When AsIrLaPRu [C2221] is calculated with r2SCAN, the N(E) within ~0.4 eV of EF is 0.464 states/eV per atom.
When Be3STe3Zn [Imm2] (ordering with Cm symmetry, 42% of pairs unlike) is calculated with HSE06, the energy relative to the R3m ordering is 6.647 meV per atom.
When unstrained Ba2S3Zn (Pnma) is measured, the band gap is 3.18 eV (powder, optical absorption spectrum). We ran HISS on Ba2S3Zn [Pnma] (+1.6% (001) biaxial strain, out-of-plane dimension fixed) and found that its computed minimum direct band gap is 3.309 eV.
When Cs2I6NaV [P-3m1] is calculated with PBEsol, the Debye temperature (elastic) is 94.41 K.
When LuMn2Sn2 [I4/mmm] is calculated with HISS (remark: not the ground state), the average volume per atom is 23.3 Å³ per atom.
We ran SOGGA on Pt2GeSn [Fdd2] and found that its average volume per atom is 18.1 Å³ per atom.
In the lab, unstrained O3SnZn (R3c) shows a band gap of 3.4 eV. We ran PBEsol on LN-type O3SnZn (biaxial ε∥ = +1.5%, (11-20) plane) and found that its computed minimum direct band gap is 1.040 eV.
When Sb3Se4 [P63/m] is calculated with HSEsol, the average volume per atom is 26.7 Å³ per atom.
When Co2Si3TiZr2 [Cmc21] (+2% (001) biaxial strain, out-of-plane dimension fixed) is calculated with HISS, the N(E) within ~0.4 eV of EF is 0.438 states/eV per atom, the ΔE vs. the undeformed cell is 15.86 meV per atom and the direction-averaged in-plane stress σip (positive for tension) is 8.384 GPa.
We ran r2SCAN on Cu3LaO4 [Pm-3n] and found that its computed VBM–CBM gap is 0.00 eV.
When CoCu3Sc4 [P4/mmm] is calculated with vdW-DF-cx, the magnetic moment is 0.03 μB per atom.
When AsHgP [I212121] is calculated with mBEEF, the formation energy is 0.05 eV per atom.